At the LDA level, cubic TiV₂Mn (No. 225) shows a DOS near E_F (about ±0.2 eV) of 1.333 states/eV per atom, an average Fermi velocity of 3.805 10⁵ m/s, a G_H of 49.05 GPa, an isotropic Young's modulus in the Voigt–Reuss–Hill (VRH) scheme of 136.6 GPa, a stiffness matrix element C11 of 340.6 GPa and a stiffness matrix element C12 of 148.6 GPa. At the PET-OMat-S (machine-learned potential) level, tetragonal NdAgIn₃ (No. 107) shows a lowest ω_opt(Γ) (< 0 if imaginary) of 40.78 cm^-1. At the PBEsol level, tetragonal HfTaAg (No. 129) shows a volume of 18.4 Å³ per atom. At the mBEEF level, YPt2B2C (I4/mmm) (-2% uniaxial strain along [001]) shows a DOS near E_F (about ±0.2 eV) of 0.318 states/eV per atom. According to r2SCAN, orthorhombic TiTaMoCo (No. 44) has a volume of 15.3 Å³ per atom. At the r2SCAN level, Nb3Au2 (I4/mmm) shows a formation energy of -0.20 eV per atom. According to LDA, tetragonal LiMnAs (No. 129) (remark: not the ground state; doubtful: it includes the strain energy of another functional's geometry) has a formation energy of -0.27 eV per atom. According to HSEsol, monoclinic NbMoCr₃C₂ (No. 8) (+2% [001] uniaxial strain, lateral dimensions fixed) (remark: doubtful: the average over energy may be far from the value at the Fermi level itself, and can even change the other way) has a DOS near E_F (about ±0.2 eV) of 0.435 states/eV per atom. According to PBE0, tetragonal Cd₄SSeTe₂ (No. 121) has a computed bandgap of 2.03 eV. At the r2SCAN level, Mo₃AlC₂ MAX phase (at the lattice parameters of Mo₃GaC₂) shows a bulk modulus K of 233 GPa. According to r2SCAN, hexagonal HfTiAs (No. 189) (at the lattice parameters of HfTiP) has a computed bandgap of 0.00 eV. Experimentally, unstrained AuCu (P4/mmm) has a volume of 14.39 Å³/atom (diffraction). At the rev-vdW-DF2 level, L10 AuCu (under uniaxial strain of +0.8% in the [110] direction) shows a volume of 14.8 Å³ per atom.